First-principles data

Crystal, Space group, Case, Theory, Remark, Result, expt.
cubic PTO, Pm-3m, -, LDA, -, volume per atom 11.7 A^3/atom, "PbTiO3 (P4mm): volume 12.62 Å³/atom (298 K, diffraction)"
bcc tantalum metal, -, -, r²SCAN, -, volume per atom 18.2 A^3/atom, volume 18.01 Å³/atom (diffraction)
cubic ordered LiBr₀.₇₅Cl₀.₂₅, Pm-3m, strained +3.38% in shear between [001] and [110], r²SCAN, -, m_e* 0.39 m_0, -
tetragonal ordered Ge₀.₇₅Si₀.₂₅, P-4m2, "biaxial ε_∥ = -3%, (100) plane", rVV10, -, strain energy E_s 21.25 meV atom⁻¹; average in-plane stress (tensile positive) -5.000 GPa, -
wurtzite magnesium telluride, -, "biaxial ε_∥ = +2.4%, (0001) plane", PBEsol, without LO-TO splitting, highest Γ-point phonon frequency 248 cm^-1, -
tetragonal PbSi₄Ge₅, I-4m2, "biaxial ε_∥ = -2%, (001) plane", GFN1-xTB (tight binding), -, electronic DOS in a window of about ±0.2 eV centered on the Fermi energy 0.103 states/eV per atom, -
rhombohedral TlSbO₃, R-3, -, PBEsol, -, m_e* 0.67 m_0, -
monoclinic ordered Si₀.₅Ge₀.₅O₂, P2₁/c, "biaxial ε_∥ = +1.5%, (001) plane", mBJ, -, m_e* 0.40 m_0, -
monoclinic Fe₄PtNi₅ intermetallic, P2/m, "-4.5% biaxial strain parallel to (100), zero out-of-plane strain", SevenNet-0 (machine-learned potential), -, strain energy E_s 75.52 meV atom⁻¹; average in-plane stress (tensile positive) -26.69 GPa, -
titanium tin tungsten selenide (Ti₂Sn₂WSe₁₀), -, 2D form, HSE06, doubtful: this k-mesh is coarse for a metal, work function Φ 5.62 eV, -
hexagonal scandium silicide (Sc₅Si₃), P6₃/mcm, -, optB88-vdW, doubtful: it includes the strain energy of another functional's geometry, ΔE_f -0.77 eV/atom, formation enthalpy -719.1 kJ/mol (solute-solvent drop calorimetry at 1473 K)
cubic sodium indium scandium fluoride (Na₂InScF₆), Fm-3m, -, r²SCAN, -, directionally averaged hole effective mass (harmonic mean) 1.015 m_0, -
TiAl3-type VPd₃, -, -, CHGNet 0.3.0 (machine-learned potential), -, volume per atom 14.8 A^3/atom, volume 14.34 Å³/atom (diffraction)
BiSbSeTe2, C2/m, -, HSE06@PBE, -, theoretical E_g^dir 0.396 eV, -
orthorhombic NbAg intermetallic, Cmmm, constrained to the MoAg lattice, SCAN, doubtful, ⟨v_F⟩ 6.171 10⁵ m/s, -
anatase titania, -, "biaxial ε_∥ = -3%, (110) plane", Buckingham (force field), -, lowest optical phonon frequency at Γ (imaginary shown as negative) 204.8 cm^-1, -
open-framework silicon (Si24), -, -, HSE06, -, theoretical energy gap 1.06 eV, "band gap 1.29 eV (powder, optical absorption edge)"
cubic MgLiSn intermetallic, F-43m, -, PBE, -, electronic DOS in a window of about ±0.2 eV centered on the Fermi energy 0.446 states/eV per atom; ⟨v_F⟩ 8.265 10⁵ m/s; modulus of rigidity (Hill average) 13.18 GPa; Hill-averaged Young's modulus 34.97 GPa; stiffness matrix element C11 48.35 GPa; stiffness matrix element C12 26.18 GPa, -
orthorhombic In₅PS₄Cl₂, Amm2, -, PBE, -, volume per atom 30.1 A^3/atom, -
orthorhombic praseodymium nickel germanide (Pr₃NiGe₂), Pnma, -, PBE, -, ΔE_f -0.71 eV/atom, -
monoclinic magnesium cadmium beryllium telluride (MgCd₂BeTe₄), Cm, -, MACE-MPA-0+D3(BJ) (machine-learned potential), -, incompressibility 46 GPa, -
tetragonal titanium vanadium oxide (TiVO₄), I-4m2, [001] axis strained uniaxially by -0.5%, PBE, -, electronic DOS in a window of about ±0.2 eV centered on the Fermi energy 0.544 states/eV per atom; spin polarisation near the Fermi level 94.90 %; maximum local spin moment 0.790 Bohr magnetons; strain energy E_s 0.074 meV atom⁻¹; longitudinal stress in uniaxial tension (+) or compression (−) -0.482 GPa, -
rocksalt calcium selenide, Fm-3m, P = 0.5 GPa, PBE, -, unit cell dimension a 5.938 Å; ρ_calc 3.777 g/cm^3; average nearest-neighbor distance 2.969 Å; mean distance between the selenium site and the 6 closest atoms 2.969 Å, "CaSe (Fm-3m) at ambient pressure: a = 5.927 Å; CaSe (cubic, Fm-3m) at ambient pressure: density 3.8 g/cm³ (298 K)"
tetragonal ordered Sn₀.₅Ge₀.₂₅Si₀.₂₅O₂, I-4, -, MACE-MPA-0 (machine-learned potential), without LO-TO splitting, highest Γ-point phonon frequency 822 cm^-1, -